Simulation summary

formula & space group & system & observed & theory & remark & result \\
\hline
PbK$_2$O$_2$ & P$\bar{1}$ & - & - & r2SCAN+rVV10, averaged at 300 K & - & mean hole effective mass m$_h$* 3.65 m_e \\
D023-Ga$_3$Zr & - & - & - & DFT-r2SCAN & - & logarithmic moment ω$_{log}$ of the Eliashberg spectral function at the r2SCAN level 15.8 meV; λ⟨ω²⟩ (r2SCAN) 92 meV² \\
Ge(NH2)2 & C2/c & - & - & r2SCAN+rVV10 & - & total magnetic moment per atom 0.00 μB/atom \\
Ca$_3$C$_3$Cl$_2$ & Cmcm & - & - & DFT-r2SCAN & - & ΔE$_f$ -1.25 eV per atom \\
HfI$_2$Cl$_2$ & P2/c & - & - & the Bethe-Salpeter equation (on r2SCAN's bands) & - & total oscillator strength of the lowest bright exciton 0.23 per nm³; singlet–triplet exchange splitting of the lowest exciton 266.0 meV; S$_1$ exciton binding energy (BSE) 1.124 eV; energy offset ΔE of the lowest optically bright exciton from the lowest singlet state 141 meV \\
CsBrCl$_4$ & P$\bar{1}$ & - & - & DFT-r2SCAN & - & ΔE$_f$ -0.88 eV per atom \\
Y2HTe2 & P-6m2 & - & - & r2SCAN+rVV10 & - & crystallographic density D$_x$ 6.18 g/cm³; decomposition energy ΔE$_d$ (compound minus competing phases) 3 meV atom⁻¹; cohesive energy per atom 4.66 eV per atom \\
AlIr$_2$Mg & Fm$\bar{3}$m & element: Ir & - & PBEsol, harmonic & - & lowest Γ-point optical phonon frequency (PBEsol, negative if imaginary) 150 1/cm; ω$_{max}$(Γ) (PBEsol, no NAC) 367 1/cm; lowest cell-doubling zone-boundary phonon frequency from PBEsol (imaginary frequencies given as negative) 97 1/cm; most negative phonon frequency (PBEsol, 0 if no imaginary modes) 0 1/cm; maximum phonon frequency (PBEsol) 397 1/cm; mean vibrational frequency calculated with the PBEsol functional 225 1/cm \\
Ru$_2$Y$_2$I & P6$_3$/mmc & - & - & r2SCAN+rVV10 & - & spin polarization of the current (negative for minority spin) 4 %; Fermi velocity (RMS average) 3.39 10⁵ m/s; minimum plasma frequency over all directions 1.03 eV; resistivity–mean free path product 25.5 10⁻¹⁶ Ω m²; ρλ along the best axis 18.1 10⁻¹⁶ Ω m²; resistivity scaling figure of merit ρ$_0$ × λ (worst axis) 149.2 10⁻¹⁶ Ω m² \\
monoclinic As2Se3 & P21/c & - & volume 25.62 Å³/atom (diffraction) & r2SCAN+rVV10 & - & atomic volume 26.1 Å3/atom \\
BaSiN$_2$ & I$\bar{4}$2d & - & - & DFT-r2SCAN & - & crystallographic density D$_x$ 5.56 g/cm³; decomposition energy ΔE$_d$ (compound minus competing phases) 111 meV atom⁻¹; cohesive energy per atom 5.33 eV per atom \\
BAsO$_3$ & P2$_1$3 & - & - & DFT-r2SCAN & - & calculated band-gap energy 5.50 eV \\
ReCa$_2$H$_7$ & Imm2 & - & - & DFT-r2SCAN & - & ΔE$_f$ -0.54 eV per atom \\
Sr2BiSbO6 & P21/c & - & - & DFT-r2SCAN & - & DOS effective mass of electrons m$_{de}$ 0.48 m_e; effective electron mass m$_n$* in the direction of lowest mass 0.40 m_e; maximum directional electron effective mass 0.57 m_e; CB to CB+1 separation ΔE at the CBM k-point 0.11 eV; DOS effective mass m$_d$* for holes 2.56 m_e; minimum eigenvalue of the hole effective-mass tensor 0.80 m_e \\
YScNbH₃ & P4/nmm & - & - & a learned potential, on a structure that the potential relaxed and DFT didn't & - & MLIP-relaxed volume (no DFT relaxation) 12.98 Å3/atom; MLIP formation energy (MLIP-relaxed structure, no DFT relaxation) -0.492 eV per atom; ML-potential decomposition energy (negative if stable, structure relaxed by the potential and not by DFT) 75 meV atom⁻¹ \\
epsilon-ZrH2 & I4/mmm & - & formation enthalpy -38.9 kcal/mol (298 K, oxygen combustion calorimetry) & DFT-r2SCAN & - & ΔE$_f$ -0.63 eV per atom \\
Os$_2$Y$_2$I & P$\bar{6}$m2 & - & - & r2SCAN+rVV10 & the magnetic order is undecided & maximum local magnetic moment 0.03 μ_B; net magnetization 0.02 T; abs(P(E$_F$)) 8 %; energy of the lowest non-ferromagnetic order relative to the ferromagnetic state 0.0 meV per magnetic atom \\
Al$_4$Si$_4$C$_7$ & R$\bar{3}$m & - & - & r2SCAN+rVV10 with independent particles and HSE06's gap, at long wavelengths & - & IPA birefringence Δn(0) in the static limit 0.143; zero-frequency IPA refractive index n(0) 2.57 \\
LuYAg2S4 & Imm2 & - & - & DFT-r2SCAN & - & high-frequency dielectric constant ε$_∞$ (r2SCAN) 7.01 \\
CsRh2PbBi & P4/nmm & - & - & DFT-r2SCAN & - & ΔE$_f$ -0.24 eV per atom \\
KNa2BN2 & I4/mmm & - & - & DD-r2SCANH & - & calculated band-gap energy 4.60 eV \\
Li$_5$Na$_3$Si$_2$O$_8$ & Cc & - & - & DFT-r2SCAN & - & static dielectric constant 8.2 \\
B2SO6 & C2 & - & - & r2SCAN, of the electrons alone, at long wavelengths & - & optical birefringence 0.029; refractive index 1.697 \\
NiLiB & Cmcm & - & - & r2SCAN, for the best-conducting or the mean polarisation & above a zero of ε1 at 2.80 eV that is too damped to count & energy of the first plasmon for the polarisation of highest conductivity or averaged over polarisations 11.17 eV \\
CaS$_2$C$_2$N$_2$ & C2/m & - & - & DD-r2SCANH & - & calculated band-gap energy 5.09 eV \\
smithsonite (ZnCO$_3$) & - & - & density 4.4 g/cm³ (298 K) & DFT-HSE06 & - & calculated minimum direct band gap 6.82 eV; crystallographic density D$_x$ 4.40 g/cm³ \\
Os$_2$Ge$_3$ & Pbcn & - & - & r2SCAN+rVV10 & - & static dielectric constant 58.3 \\
SrLi$_2$SiO$_4$ & P3$_1$21 & - & - & BEEF-vdW & - & atomic volume 11.7 Å3/atom \\
Pt$_4$SbTe$_3$ & Pm & - & - & r2SCAN+rVV10 & - & atomic volume 22.7 Å3/atom \\
ZnBaRaN$_2$ & C2/m & - & - & r2SCAN+rVV10 & - & ΔE$_f$ -0.36 eV per atom \\
SnTiRa$_2$O$_6$ & P6$_3$mc & - & - & DFT-HSE06 & - & calculated band-gap energy 4.48 eV \\
Sn$_2$Mg$_2$Ba & P4/nmm & - & - & DFT-r2SCAN & - & ΔE$_f$ -0.57 eV per atom \\